α-PbO2-type SnO2 in Pbcn by DFT-r2SCAN => lattice parameter along the a axis 4.739 Å, cell length b 5.753 Å, unit-cell edge length c 5.248 Å, mass per unit volume 6.996 g/cm3, avg. NN distance r_NN 2.038 Å; vs experiment: a = 4.714, b = 5.727, c = 5.214 Å (powder, X-ray diffraction, on the paper's own axes); SnO2 (cassiterite, P42/mnm): density = 6.99 g/cm³ (pure material)
TaLaSrBaO6 in Cm, no. 8, +1.5% uniaxial strain parallel to [001] by DFT-HSE06 => lattice parameter along the a axis 10.37 Å, cell length b 5.997 Å, unit-cell edge length c 6.168 Å, mass per unit volume 6.784 g/cm3, avg. NN distance r_NN 2.161 Å, shortest La–neighbor distance in the first coordination shell 2.374 Å
KReBr6 in R-3, -1% biaxial strain in the (0001) plane by DFT-r2SCAN => lattice parameter along the a axis 6.916 Å, unit-cell edge length c 19.10 Å, mass per unit volume 4.438 g/cm3, avg. NN distance r_NN 2.589 Å, shortest Br–neighbor distance in the first coordination shell 2.483 Å, longest Br–neighbour distance in the first coordination sphere 2.483 Å
alpha-AgGaO2 in R-3m, +2.25% biaxial strain in the (0001) plane by DFT-HSE06 => lattice parameter along the a axis 3.070 Å, unit-cell edge length c 18.43 Å, mass per unit volume 6.942 g/cm3, avg. NN distance r_NN 2.042 Å, shortest Ag–neighbor distance in the first coordination shell 2.095 Å, longest Ag–neighbour distance in the first coordination sphere 2.095 Å; vs experiment: unstrained AgGaO2 (3-layer polytype, R-3m): a = 2.991, c = 18.555 Å (powder XRD)
YMn2Co2 in I4/mmm, +1% biaxial strain in the (110) plane by DFT-r2SCAN (remark: doubtful) => lattice parameter along the a axis 3.918 Å, unit-cell edge length c 10.26 Å, mass per unit volume 6.680 g/cm3, avg. NN distance r_NN 2.443 Å, shortest Y–neighbor distance in the first coordination shell 2.954 Å, longest Y–neighbour distance in the first coordination sphere 3.227 Å
YCsCl2Br2 in R3m, no. 160 by DFT-r2SCAN => lattice parameter along the a axis 5.124 Å, unit-cell edge length c 27.29 Å, mass per unit volume 3.632 g/cm3, avg. NN distance r_NN 2.908 Å
SrLaPt2P2 in P-3m1, -2% biaxial strain in the (0001) plane by DFT-r2SCAN => lattice parameter along the a axis 4.087 Å, unit-cell edge length c 8.749 Å, mass per unit volume 8.902 g/cm3, avg. NN distance r_NN 2.642 Å, shortest Sr–neighbor distance in the first coordination shell 3.252 Å, longest Sr–neighbour distance in the first coordination sphere 3.276 Å
CoV in Pm-3m, no. 221, -1.5% uniaxial strain parallel to [111] by DFT-PBEsol => lattice parameter along the a axis 2.852 Å, mass per unit volume 7.871 g/cm3, avg. NN distance r_NN 2.437 Å, shortest V–neighbor distance in the first coordination shell 2.437 Å, longest V–neighbour distance in the first coordination sphere 2.480 Å, ⟨ε_⊥⟩ 0.467 %
CoPd3 in R-3m, at 15 GPa by DFT-PBEsol => lattice parameter along the a axis 2.643 Å, unit-cell edge length c 25.52 Å, mass per unit volume 12.21 g/cm3, avg. NN distance r_NN 2.550 Å, shortest Co–neighbor distance in the first coordination shell 2.519 Å, longest Co–neighbour distance in the first coordination sphere 2.643 Å
Ti2MgB6 in P6/mmm, no. 191 by DFT-r2SCAN => lattice parameter along the a axis 5.276 Å, unit-cell edge length c 3.282 Å, mass per unit volume 3.881 g/cm3, avg. NN distance r_NN 1.956 Å
RhCoTiSi in Cmmm, no. 65, external pressure of 2.5 GPa by DFT-r2SCAN => lattice parameter along the a axis 5.473 Å, cell length b 6.668 Å, unit-cell edge length c 10.94 Å, mass per unit volume 7.916 g/cm3, avg. NN distance r_NN 2.540 Å, shortest Si–neighbor distance in the first coordination shell 2.521 Å
δ-Pd2Al3 in P-3m1, +2% uniaxial strain along [1-100] by DFT-r2SCAN => lattice parameter along the a axis 4.273 Å, unit-cell edge length c 5.143 Å, mass per unit volume 6.083 g/cm3, avg. NN distance r_NN 2.527 Å, shortest Al–neighbor distance in the first coordination shell 2.518 Å, longest Al–neighbour distance in the first coordination sphere 3.096 Å; vs experiment: unstrained Pd2Al3 (δ, P-3m1): a = 4.227, c = 5.167 Å; unstrained Pd2Al3 (P-3m1): density = 6.132 g/cm³ (X-ray)